r2SCAN run on Nb₆PtTi (space group Amm2) finished: nearest neighbours (Nb–Nb) = 2.76 Å, nearest neighbours (Ti–Nb) = 2.76 Å, nearest neighbours (Ti–Pt) = 2.77 Å
r2SCAN run on MgTaZn₂ (space group P4/mmm) finished: interband ε2 (0.5 eV) = 53, interband ε2 (0.75 eV) = 40, interband ε2 (1 eV) = 34, interband ε2 (1.25 eV) = 26, interband ε2 (1.5 eV) = 22, interband ε2 (2 eV) = 19
r2SCAN run on Cu₃Ge (space group Imm2) finished: volume = 12.5 Å³ per atom
r²SCAN+rVV10 run on Ca₂Sb₃Zn₂ (space group C2/m) finished: hole mass (along b) = 0.13 m_e, hole mass (at 17° from the normal to the ab plane) = 0.62 m_e, hole mass (at 17° from a) = 1.5 m_e
r2SCAN run on Fe6RhPd12 (space group R-3) finished: field gradient Vzz (Fe) = 2.15 ×10²¹ V/m², field gradient's asymmetry (Fe) = 0.97, field gradient Vzz (Rh) = -1.92 ×10²¹ V/m², field gradient's asymmetry (Rh) = 0.00
r²SCAN+rVV10 run on C9H5ClN2O2 (space group P-1) finished: electron mass (at 11° from c) = 8.1 m_e, electron mass (at 23° from [110]) = 23 m_e, electron mass (at 11° from [1−10]) = 41 m_e
HSE06 run on LaO₃Sc (space group P6₃/mmc) finished: calculated band gap = 4.91 eV; vs experiment: LaO3Sc (Pnma): band gap 6.0 eV (onset of optical conductivity)
r²SCAN+rVV10 run on Br₁₁Sb (space group P1̄) finished: volume = 33.2 Å³ per atom
r²SCAN+U run on Bi₂FeGaO₆ (space group P2₁/c) finished: volume = 11.9 Å³ per atom
r2SCAN run on Cu₅GeSc₆ (space group Immm) finished: electrons per atom (filled shells, Ge 4p) = 3.5, band centre from the Fermi level (filled shells, Ge 4p) = -2.83 eV
r²SCAN+rVV10 run on AgCl₃FRb₂ (space group Immm) finished: nearest neighbours (Ag–F) = 2.24 Å, nearest neighbours (Ag–Cl) = 2.47 Å, nearest neighbours (Rb–Cl) = 3.21 Å
r²SCAN+rVV10 run on F₁₂Sb₂Zn (space group P1̄) finished: field gradient Vzz (Zn) = -1.04 ×10²¹ V/m², field gradient's asymmetry (Zn) = 0.72, quadrupole coupling size (Zn) = 3.05 MHz, highest NQR line (Zn) = 0.846 MHz, field gradient Vzz (Sb) = 5.23 ×10²¹ V/m², field gradient's asymmetry (Sb) = 0.21
r2SCAN run on AgAl₅Se₈ (space group C2) finished: electron effective mass = 0.26 electron masses
r²SCAN+rVV10 run on C7H12Ag3N3O6S (space group P-1) finished: mean Bader basin volume (Ag) = 21.7 Å³, mean Bader basin volume (C) = 8.7 Å³, mean Bader basin volume (O) = 15.4 Å³, mean Bader basin volume (N) = 15.2 Å³, mean Bader basin volume (H) = 3.7 Å³, mean Bader basin volume (S) = 5.1 Å³
r²SCAN+rVV10 run on P₂Se₆TlY (space group P2₁) finished: mean Bader basin volume (Tl) = 29.6 Å³, mean Bader basin volume (Y) = 15.6 Å³, mean Bader basin volume (P) = 14.7 Å³, mean Bader basin volume (Se) = 30.8 Å³
r2SCAN run on CuFe₄NiO₈ (space group C2/m) finished: mean spins with what they induce (Cu) = 0.85 μB, mean spins with what they induce (Ni) = 1.86 μB